Simulation summary

Formula  Space group  System  Theory  Result  lab value
BN  P-6m2  at 1.5 GPa  rev-vdW-DF2  polycrystalline shear modulus in the Voigt-Reuss-Hill approximation 101.6 GPa; Young's modulus E in the Hill approximation 249.3 GPa; elastic stiffness constant C11 919.5 GPa; elastic stiffness constant C12 212.6 GPa; elastic stiffness constant C13 0.94 GPa  BN (phase not stated) at ambient pressure: Young's modulus = 82.7 GPa (ceramic, 294 K, 0 to 5% porosity); BN (zincblende, F-43m) at ambient pressure: shear modulus = 399 GPa (single crystal, Brillouin scattering)
φ-AgIn2  I4/mcm  +0.5% biaxial strain in the (001) plane  PET-MAD-S 1.6 (machine-learned potential)  strain-induced change in total energy 0.246 meV/atom; average of the two in-plane principal stresses (tension taken as positive) 0.357 GPa  -
MoP  P-6m2  +0.75% uniaxial strain along [1-100]  PET-OMAD-S (machine-learned potential)  strain-induced change in total energy 0.504 meV/atom; uniaxial tensile stress (negative in compression) 1.519 GPa  -
cesium auride  #221  +2.4% biaxial strain in the (110) plane  LDA  hole effective mass mh* harmonically averaged over directions 0.158 mₑ  -